ZnMgO₂ [P3m1], uniaxially strained by -3% along [0001]; DFT (PBEsol) (remark: without LO-TO splitting); maximum zone-center phonon frequency (no LO-TO splitting) 543 1/cm
W2TiReS8 [P3m1], -1% uniaxial strain along [11-20]; DFT (PBEsol) (remark: doubtful); electronic density of states near the Fermi level (within about 0.4 eV) 0.310 states/eV per atom; maximum local spin moment 0.000 μB
Al₄PAs₂Sb [Pmm2]; rSCAN; atomic volume 23.7 Å³/atom
β-AlGaO₃ [C2/m], uniaxially strained by +3% along [010]; DFT (PBEsol); directionally averaged hole effective mass (harmonic mean) 5.545 m_e
Zr₃HfC₄ [Pm3̄m]; WC; electronic density of states near the Fermi level (within about 0.2 eV) 0.135 states/eV per atom
HfNbO4 [R-3m], -3% biaxial strain in the (0001) plane; DFT (PBEsol); lattice parameter a 3.408 Å; lattice parameter c 18.08 Å; ρ_calc 9.186 g/cm^3; average nearest-neighbor distance ⟨dNN⟩ 2.120 Å; minimum distance from O to its nearest neighbors 2.115 Å; longest O–X distance (X = first-shell neighbor) 2.238 Å
W₇Ta [C2/m], biaxially strained by -1.5% in the (001) plane; PET-MAD-S 1.6 (machine-learned potential); atomic volume 15.9 Å³/atom
delafossite PdCoO2 [R-3m], +2.4% uniaxial strain along [11-20]; DFT (PBE); atomic volume 10.7 Å³/atom
InAlAsBi [Pm]; SevenNet-0 (machine-learned potential); E_form -0.12 eV/atom
ZnMg₃S₃Se [Pmm2], biaxially strained by -1% in the (001) plane; DFT (PBEsol); strain-induced change in total energy 0.822 meV per atom; average in-plane normal stress (+ tensile, − compressive) -0.566 GPa
Ga2O3 [R-3], -2.4% uniaxial strain along [0001]; SevenNet-0 (machine-learned potential); atomic volume 10.4 Å³/atom; vs experiment: unstrained Ga2O3 (C2/m): volume = 10.44 Å³/atom (273 K, diffraction)
SnSi₃C₄ [Amm2], uniaxially strained by +0.8% along [100]; DFT (PBEsol) (remark: without LO-TO splitting); maximum zone-center phonon frequency (no LO-TO splitting) 832 1/cm
SnHfSSe₃ [P3m1]; DFT (LDA); bulk elastic modulus 46 GPa
SnO (tin(II) oxide) [Pmn2₁], uniaxially strained by +1% along [001]; GLLB-SC; computed Eg (direct) 2.925 eV; vs experiment: unstrained SnO (P4/nmm): smallest direct gap = 2.27 eV
SnNbSr₂O₆ [I4/m]; MACE-MPA-0 (machine-learned potential); atomic volume 13.8 Å³/atom
TiHf₄N₅ [C2/m], +3% shear deformation between [010] and [001]; DFT (PBE); electronic density of states near the Fermi level (within about 0.2 eV) 0.366 states/eV per atom; strain-induced change in total energy 6.015 meV per atom; shear stress 5.624 GPa
MgPbO₂ [P4/nmm]; DFT (PBE); ρ_calc 7.119 g/cm^3; average nearest-neighbor distance ⟨dNN⟩ 2.195 Å; lattice parameter a 3.209 Å; avg. NN distance at the Pb site (5 neighbors) 2.385 Å
w-boron nitride, biaxially strained by +1% in the (101̄0) plane; GW (G0W0@PBE); computed energy band gap 6.74 eV; vs experiment: unstrained BN (hexagonal, P63/mmc): band gap = 6.0 eV (direct)
GaAlBi2 [P-4m2]; DFT (r2SCAN); atomic volume 32.2 Å³/atom
TiZrSn₂O₆ [P4mm]; DFT (r2SCAN); E_form -2.56 eV/atom
HfNBr (hafnium nitride bromide), two-dimensional (2D) nanosheet; HSE06@PBE; computed Eg (direct) 3.578 eV
Mn2AuAl [Pmmm]; DFT (PBEsol); electronic density of states near the Fermi level (within about 0.2 eV) 0.812 states/eV per atom; Fermi velocity averaged over the Fermi surface 3.056 10⁵ m/s; spin polarization near EF -46.29 %; maximum local spin moment 2.922 μB
Zr2N2O [Pnma]; MACE-MPA-0 (machine-learned potential); E_form -2.07 eV/atom
GaN (gallium mononitride), biaxially strained by +1% in the (0001) plane; DFT (PBEsol); εs 10.7; vs experiment: unstrained GaN (wurtzite, P63mc): static permittivity = 9